DFT results

r²SCAN+rVV10, from the Fermi surface run on nickel(II) telluride (R-3m) finished: average plasma frequency = 5.48 eV
r²SCAN+rVV10, from the Fermi surface run on 1T'-TaTe2 (C2/m) finished: average plasma frequency = 2.29 eV [experimental value: plasma energy 2.83 eV (in the basal plane, 300 K, ab-plane reflectance)]
r²SCAN, from the Fermi surface run on Sc2HfNi2Ge3 (Cmcm) finished: average plasma frequency = 2.83 eV
PBEsol, from the Fermi surface run on Sc5Tl3 (P63/mcm) finished: average plasma frequency = 1.58 eV
r²SCAN, from the Fermi surface run on Hf2TiSb (Cmcm) finished: average plasma frequency = 2.91 eV
r²SCAN+rVV10, from the Fermi surface run on BaBi3 (Pm-3m) finished: average plasma frequency = 6.40 eV
r²SCAN, from the Fermi surface run on allabogdanite (diiron phosphide) finished: average plasma frequency = 1.55 eV
r²SCAN, from the Fermi surface run on Hf3Se2Br6 (P2/m) finished: average plasma frequency = 2.18 eV
a sum over the Fermi surface (r²SCAN on LDA's structure, without spin-orbit coupling) run on YNiB4 (Cmmm) finished: average plasma frequency = 3.68 eV, smallest unscreened plasma frequency for any polarisation direction = 3.14 eV, largest principal value of the plasma frequency tensor = 4.36 eV, square root of the Fermi-surface average of v_F² = 3.87 10⁵ m/s, bulk resistivity times mean free path, ρ_0λ = 15.8 10⁻¹⁶ Ω m², ρ × λ (best axis) = 11.4 10⁻¹⁶ Ω m²
r²SCAN, from the Fermi surface run on A15 Ti3Ir finished: average plasma frequency = 3.23 eV
r²SCAN, from the Fermi surface run on Ni3Be2Si4 (P-3m1) finished: average plasma frequency = 7.20 eV
r²SCAN+rVV10, from the Fermi surface run on CaAu (Cmcm) finished: average plasma frequency = 4.94 eV
r²SCAN, from the Fermi surface run on LaNiIn4 (Cmcm) finished: average plasma frequency = 4.14 eV
r²SCAN+rVV10, from the Fermi surface run on Na4AgPbBi2 (Pm) finished: average plasma frequency = 2.06 eV
r²SCAN+rVV10, from the Fermi surface run on KNb6S8 (P-3) finished: average plasma frequency = 2.22 eV
r²SCAN+rVV10, from the Fermi surface run on In2MoS2 (P3m1) finished: average plasma frequency = 5.64 eV
r²SCAN, from the Fermi surface run on Na2Au (I4/mcm) finished: average plasma frequency = 5.75 eV
r²SCAN+rVV10, from the Fermi surface run on NaAl5Ge (Cmcm) finished: average plasma frequency = 6.88 eV
r²SCAN, from the Fermi surface run on Y3Sc3OsTe2 (P-62m) finished: average plasma frequency = 1.85 eV
r²SCAN, from the Fermi surface run on La2C2I (P3121) finished: average plasma frequency = 3.48 eV
r²SCAN, from the Fermi surface run on Sr2Ca3Ge3 (I4cm) finished: average plasma frequency = 0.46 eV
r²SCAN+rVV10, from the Fermi surface run on BaRhH2 (P4/mmm) finished: average plasma frequency = 5.08 eV
r²SCAN, from the Fermi surface run on La2NH (R-3m) finished: average plasma frequency = 3.12 eV
r²SCAN+rVV10, from the Fermi surface run on Ca2Si2I (P63/mmc) finished: average plasma frequency = 4.09 eV
r²SCAN, from the Fermi surface run on TaSn2 (Fddd) finished: average plasma frequency = 3.52 eV
r²SCAN, from the Fermi surface run on YCoAl2 (Cmcm) finished: average plasma frequency = 3.63 eV
r²SCAN+rVV10, from the Fermi surface run on Nb2WO7F (Cmmm) finished: average plasma frequency = 3.44 eV
r²SCAN, from the Fermi surface run on CsPt3Pb3 (R-3m) finished: average plasma frequency = 3.70 eV
r²SCAN+rVV10, from the Fermi surface run on Rb2Au3Zn3 (P3m1) finished: average plasma frequency = 4.80 eV
r²SCAN+rVV10, from the Fermi surface run on MoSn5Se2 (P-3m1) finished: average plasma frequency = 6.34 eV
r²SCAN+rVV10, from the Fermi surface run on Fe3Rh2Sn (P-3m1) finished: average plasma frequency = 4.81 eV
r²SCAN, from the Fermi surface run on Ba2IrB (Cmce) finished: average plasma frequency = 1.92 eV